First-principles data

We ran r²SCAN on hexagonal Ag$_4$Zn$_3$ (P6/mmm) and found that its mean atomic volume is 16 Å³ per atom.

We ran r²SCAN on ScRuIrSn (F-43m) and found that its mean atomic volume is 16 Å³ per atom.

We ran r²SCAN on orthorhombic Sr$_2$ZnSi (Amm2) and found that its mean atomic volume is 30 Å³ per atom.

We ran r²SCAN on tetragonal Ti$_2$MoAl (P4/mmm) and found that its mean atomic volume is 16 Å³ per atom.

We ran r²SCAN on orthorhombic ordered Hf$_{0.5}$Zr$_{0.5}$ (Pmma) and found that its mean atomic volume is 23 Å³ per atom.

In the lab, Pb2As2O5 (P21/c) shows a volume of 17.26 Å³/atom (diffraction). We ran r²SCAN on Pb2As2O5 (P21/c) and found that its mean atomic volume is 18 Å³ per atom.

We ran r²SCAN on monoclinic Hf$_2$CuP (P2$_1$/m) and found that its mean atomic volume is 16 Å³ per atom.

When rhombohedral La$_2$Ni$_{15}$In$_2$ (R$\bar{3}$m) is calculated with r²SCAN, the mean atomic volume is 14 Å³ per atom.

In the lab, Y3Ni6Al2 (Im-3m) shows a volume of 16.10 Å³/atom (diffraction). When Y3Ni6Al2 (Im-3m) is calculated with r²SCAN, the mean atomic volume is 16 Å³ per atom.

When orthorhombic Sr$_2$IrP (Amm2) is calculated with r2SCAN+rVV10, the mean atomic volume is 26 Å³ per atom.

Experimentally, MnF2 (P42/mnm) has a volume of 13.10 Å³/atom (diffraction). When alpha-PbO2-type MnF$_2$ is calculated with r2SCAN+U, the mean atomic volume is 13 Å³ per atom.

When cubic MgPo (F$\bar{4}$3m) is calculated with r2SCAN+rVV10, the mean atomic volume is 36 Å³ per atom.

When HfVFe4 (F-43m) is calculated with r²SCAN, the mean atomic volume is 14 Å³ per atom.

We ran r²SCAN on orthorhombic Eu$_2$InSbO$_7$ (Imma) and found that its mean atomic volume is 13 Å³ per atom.

We ran r²SCAN on monoclinic Ba$_2$HgWO$_6$ (C2/m) and found that its mean atomic volume is 15 Å³ per atom.

We ran r²SCAN on monoclinic AgAuZn (Cm) and found that its mean atomic volume is 16 Å³ per atom.

We ran r²SCAN on monoclinic In$_5$Bi (C2/m) and found that its mean atomic volume is 28 Å³ per atom.

We ran r²SCAN on trigonal TiVSnC (P$\bar{3}$m1) and found that its mean atomic volume is 14 Å³ per atom.

When V5MoSb2 (P-4m2) is calculated with r²SCAN, the mean atomic volume is 15 Å³ per atom.

When Pd8Si2Sb (C2/m) is calculated with r²SCAN, the mean atomic volume is 15 Å³ per atom.

When monoclinic Na$_2$ZnFe(PO$_4$)$_2$ (P2$_1$/c) is calculated with r2SCAN+U, the mean atomic volume is 11 Å³ per atom.

Experimentally, FeNi (P4/mmm) has a volume of 11.49 Å³/atom (diffraction). When tetragonal FeNi (P4/nmm) is calculated with r²SCAN, the mean atomic volume is 11 Å³ per atom.

We ran r²SCAN on Na2NdHoO4 (I-4m2) and found that its mean atomic volume is 14 Å³ per atom.

We ran r²SCAN on hexagonal Ti$_{10}$Al$_3$Sb$_3$ (P$\bar{6}$2m) and found that its mean atomic volume is 18 Å³ per atom.

We ran r2SCAN+rVV10 on tetragonal Cs$_2$KMg$_2$I$_7$ (I4/mmm) and found that its mean atomic volume is 42 Å³ per atom.

When tetragonal Ca$_2$Pd$_2$Cu$_4$P$_5$ (I4/mmm) is calculated with r²SCAN, the mean atomic volume is 15 Å³ per atom.

We ran r²SCAN on monoclinic RaSrLuBiO$_6$ (Pc) and found that its mean atomic volume is 15 Å³ per atom.

We ran r²SCAN on orthorhombic Ni$_5$PdPt$_6$ (Immm) and found that its mean atomic volume is 13 Å³ per atom.

We ran r²SCAN on tetragonal MnFe$_3$Rh$_{12}$ (P4/mmm) and found that its mean atomic volume is 14 Å³ per atom.

When LiBiO3 (Pccn) is calculated with r²SCAN, the mean atomic volume is 12 Å³ per atom.

We ran r²SCAN on Rb6Pd2O5 (Cm) and found that its mean atomic volume is 23 Å³ per atom.

When orthorhombic AgSbSe$_2$ (Pnma) is calculated with r2SCAN+rVV10, the mean atomic volume is 26 Å³ per atom.